Computed values

MoW₂Se₄Te₂ (P3m1) ((0001) plane strained biaxially by -0.75%) was studied in HSE06+D3, where its lattice parameter along the a axis equals 3.309 Å, its lattice parameter c equals 20.94 Å, its density equals 8.657 g/cm^3, its mean nearest-neighbour (NN) spacing equals 2.571 Å, its minimum first-shell distance around Mo equals 2.668 Å and its maximum first-shell bond length around molybdenum equals 2.668 Å.
Within PET-MAD-S 1.6 (machine-learned potential), AlInCaF₆ (P312) is found to have a compression modulus of 37 GPa.
Within DFT (r2SCAN), ordered Cd₀.₂Zn₀.₈S₀.₄Se₀.₆ (R3m) ((0001) plane strained biaxially by -2.4%) is found to have an average volume per atom of 21.9 Å³ per atom.
Within HSEsol, ordered Hf₀.₅Ti₀.₅As₀.₅P₀.₅ (P6₃mc) is found to have a density of electronic states g(E) within roughly 0.2 eV on either side of the Fermi level of 0.201 states/eV per atom.
Within WC, GaZnHf₄N₂ (P6̄m2) is found to have a density of electronic states g(E) within roughly 0.2 eV on either side of the Fermi level of 0.308 states/eV per atom.
Within DFT-PBEsol, Hf₉Mg₂CaC₃ (P3̄m1) is found to have an average volume per atom of 18.6 Å³ per atom.
TaTi₃C₃ (Cmcm) ((010) plane strained biaxially by +1.6%) was studied in DFT-PBEsol, where its average volume per atom equals 11.6 Å³ per atom.
Within r2SCAN+D3(BJ), C₉H₉ClN₂O₂ (P1̄) is found to have an average volume per atom of 9.6 Å³ per atom. As measured, it has a volume of 10.20 Å³/atom (298 K, diffraction).
SnSr₂O₄ (P4₂/ncm) (+0.5% [001] uniaxial strain) was studied in hybrid DFT (HSE06), where its average volume per atom equals 14.9 Å³ per atom.
Pt₂NiCo (Pmmm) (17% unlike-species pairs, Pmmm ordering) was studied in WC, where its magnetic moment per atom equals 0.81 μ_B/atom.
CoFe₉Mn₂ (P6̄m2) (-3% [0001] uniaxial strain) was studied in MEAM (force field), where its elastic strain energy equals 6.788 meV/atom and its uniaxial stress (tension positive) equals -6.118 GPa.
OsRuFe2P4 (Pm) was studied in PBEsol+DMFT, where its calculated bandgap equals 0.00 eV.